DFT results

CoNi₃Cu₂ (P3m1), uniaxially strained by +2.4% along [112̄0]
functional: r2SCAN
magnetic moment: 0.61 Bohr magnetons per atom

Hg4Zn4Se7Te (P3m1)
functional: PET-OMat-S (machine-learned potential)
remark: without LO-TO splitting
maximum zone-center phonon frequency (no LO-TO splitting): 214 cm⁻¹

YGa₃ (Pm3̄m), constrained to the YPt₃ lattice
functional: r2SCAN
frequency of the lowest Γ-point optical mode (negative values denote imaginary frequencies): 97.42 cm⁻¹

Pb₃Hg₃S₄Te₂ (P3m1)
functional: B3PW91
calculated direct band gap: 0.561 eV

Cr₃NiN (P4̄m2)
functional: HSE12
calculated VBM–CBM gap: 0.00 eV

CoB₂O₄ (C2/c), ↑↑ spin arrangement
functional: PBEsol+U
magnetic moment: 0.43 Bohr magnetons per atom

C₆H₈O₄ (P1), external pressure of 4 GPa
functional: MVS
remark: doubtful
conduction-band effective mass: 2.36 m_0

Ca₃P₂ (P6₃/mmc)
functional: HSE06
calculated direct band gap: 2.381 eV
median optical transition energy: 5.008 eV

Hf4CoNi3Ge4 (I-42m), -1% biaxial strain in the (001) plane
functional: PBEsol
average DOS within approximately ±0.4 eV of the Fermi level: 0.602 states/eV per atom
energy difference ΔE with respect to the unstrained lattice: 2.863 meV/atom
mean in-plane normal stress in the tension-positive convention: -2.931 GPa

Br (Cmce)
functional: r2SCAN+D3(BJ)
Hill shear modulus: 8.14 GPa
VRH Young's modulus: 20.18 GPa
Hill-averaged Poisson ratio: 0.240

PbHg₃S₃Te (R3m)
functional: MACE-MPA-0 (machine-learned potential)
enthalpy of formation: -0.14 eV per atom

C7H8S (P21), +1.2% biaxial strain in the (010) plane
functional: HSE06+BSE
lowest direct exciton binding energy: 1.243 eV
index of refraction n at a wavelength of 589 nm accounting for electron-hole attraction: 1.871

Mo₂IrAg₂Pt₃ (Pmm2)
functional: optB86b-vdW
remark: doubtful: it includes the strain energy of another functional's geometry
enthalpy of formation: 0.02 eV per atom

TlInCl₆ (C2)
functional: rev-vdW-DF2
remark: doubtful
directionally averaged hole effective mass (harmonic mean): 2.544 m_0

C₆H₁₄N₄O₄Te₂ (P1̄)
functional: r2SCAN+D3(BJ)
remark: doubtful
conduction-band effective mass: 3.34 m_0

Sn₅C₂Si₃ (Imm2)
functional: r2SCAN
enthalpy of formation: 0.81 eV per atom

Ta₂GaC (R3̄m)
functional: r2SCAN
enthalpy of formation: -0.49 eV per atom

MnFe₂Sn (P4/mmm), constrained to the MnFe₂Al lattice
functional: optB86b-vdW
magnetic moment: 0.20 Bohr magnetons per atom
experiment: unstrained MnFe2Sn (P63/mmc): saturation moment per atom = 1.468 μB (polycrystal, 10 K)

MgPb₃SnTe₅ (R3m), R3m configuration, 21% heteroatomic pairs
functional: HSE06
calculated VBM–CBM gap: 0.81 eV

Mn3Pd7 (C2/m), no spin
functional: LDA
remark: doubtful: it includes the strain energy of another functional's geometry
E − E_FM (FM-initialized reference): 804.5 meV per Mn atom

Ba₂CuInO₃S (P4/nmm), shear strain of +3% between the [110] and [001] directions
functional: MN15
photon energy at which the absorption coefficient reaches 10 μm⁻¹: 5.128 eV
reflectance at 589 nm: 12.43 %
refractive index at 589 nm: 2.089
extinction coefficient k at 589 nm: 0.000
refractive index at 193 nm: 2.292
extinction coefficient k at 193 nm: 0.596

CsGeTaS₅ (P1̄), biaxially strained by +2.4% in the (001) plane
functional: PBEsol
energy difference ΔE with respect to the unstrained lattice: 2.616 meV/atom
mean in-plane normal stress in the tension-positive convention: 0.773 GPa

V3NbRu2 (P4/mmm)
functional: SevenNet-l3i5 (machine-learned potential)
volume: 14.3 Å3/atom

C₁₈H₈Se₄ (P2₁/c), constrained to the C₁₈H₈S₄ lattice
functional: LDA
directionally averaged hole effective mass (harmonic mean): 1.098 m_0

MgCdHgTe₃ (C222₁)
functional: PBEsol
volume: 34.1 Å3/atom

RbRuS₂ (C2/c), external pressure of 4.5 GPa
functional: r2SCAN
volume: 22.8 Å3/atom

Ti₅Ag₃Ga₂ (P3m1)
functional: r2SCAN
enthalpy of formation: -0.03 eV per atom

ZrZn₂Sb (I4̄m2)
functional: r2SCAN
enthalpy of formation: -0.35 eV per atom

Cd₅Zn₂Se₂Te₅ (R3m), uniaxially strained by +1.6% along [0001]
functional: PBEsol
volume: 30.9 Å3/atom

LuNi₅ (P6/mmm)
functional: BEEF-vdW
average DOS within approximately ±0.2 eV of the Fermi level: 0.995 states/eV per atom
spin polarization near E_F: -39.16 %
maximum spin magnetic moment on a single atom: 0.392 μB

AlGaS₂Se (Cmc2₁), biaxially strained by -0.8% in the (010) plane
functional: vdW-DF-cx
directionally averaged hole effective mass (harmonic mean): 0.960 m_0

KGdSSe (R3m)
functional: PBEsol
remark: without LO-TO splitting
maximum zone-center phonon frequency (no LO-TO splitting): 233 cm⁻¹